Computed values

crystal  symmetry  system  method  remark  calculated smallest direct gap [eV]  observed
ordered Sc$_{0.5}$Al$_{0.5}$N  R$\bar{3}$m  -0.8% axial strain in the [11$\bar{2}$0] direction  r2SCANh  -  3.744  -
PbZrO3  R-3c  on the lattice of BaZrO3  evGW@r2SCAN  -  3.502  -
PtZrHfS$_6$  P3m1  +1.5% (0001) biaxial strain  mBEEF  -  1.527  -
Zn$_3$Hg$_2$S$_4$Se  R3m  -  HSE06  -  1.312  -
Zn$_3$Cd$_2$S$_2$Se$_3$  Imm2  -1.5% axial strain in the [010] direction  DD-PBE0  -  2.072  -
antiperovskite Sr3PbO  Pm-3m  +2% biaxial strain in the (110) plane, other dimensions held  HISS+SOC  doubtful: the gap is so narrow that the bands may be crossed or inverted  0.042  -
KNa2SbSeS3  Cm  -  r2SCAN+SOC  -  2.297  -
LiSrAs  P-6m2  -  PBE0@PBE  -  2.227  -
Hf3SrBaSe8  Cm  at the lattice parameters of BaSrHf3S8  DD-r2SCANH  -  2.154  -
2H-SnS2  P-3m1  -  DD-RSH-CAM  -  3.003  smallest direct gap 2.88 eV (CdI2 type (C6), direct transition, optical absorption)
Al$_3$GaP$_3$As  Pmm2  -  r2SCAN0  -  3.104  -
NbTaCa$_4$N$_6$  C2  -  r2SCAN+D3(BJ)-ATM+SOC  -  1.671  -
Mg$_2$CaP$_2$O$_8$  R$\bar{3}$  -  PBEsol  -  5.403  -
Cs<sub>2</sub>TaOF<sub>5</sub>  I4mm, no. 107  -  DD-RSH-CAM+SOC  -  10.46  -
Zn$_4$KP$_2$As  P4/mmm  -  DD-r2SCANH  -  1.181  -
SnI$_2$  R$\bar{3}$m  fixed PbI$_2$ cell  evGW0@r2SCAN  -  2.851  SnI2 (layered 2H-PbI2 type (1T) monolayer, P-3m1): band gap 2.94 eV (monolayer, film, scanning tunnelling spectroscopy)
ordered Si$_{1.5}$Ge$_{1.5}$N$_4$  R$\bar{3}$m  fixed Zr$_3$Si$_3$N$_8$ cell  HSE06  -  2.239  -
ZrMgO$_3$  R$\bar{3}$c  -  PBEsol  doubtful: two programs disagree under PBEsol  4.015  -
SrTeO$_4$  R$\bar{3}$m  -  HSE06  -  2.605  -
HgCs$_2$Rb$_2$P$_2$  R$\bar{3}$m  -  HSE06  -  1.650  -
SiGe  P21  -2% uniaxial strain along [100]  HSE06  -  1.427  -
K$_4$H$_2$ClBr  P2/m  under 2 GPa  evGW0@r2SCAN  -  7.210  -
ordered MgS$_{0.8}$Se$_{0.2}$  R3m  -  PBEsol  -  2.610  -
ordered Ge$_{0.5}$Si$_{0.5}$O$_2$  Cmmm  -  r2SCAN  -  3.969  -